Calculated properties

| compound | space group | observed | theory | volume [Å³/atom] |
|---|---|---|---|---|
| ordered Cd0.25Zn0.75O | No. 6 | - | PET-MAD-S 1.6 (machine-learned potential) | 12.8 |
| Pt3Rb2S4 | No. 69 | volume = 25.59 Å³/atom (diffraction) | PBEsol | 24.7 |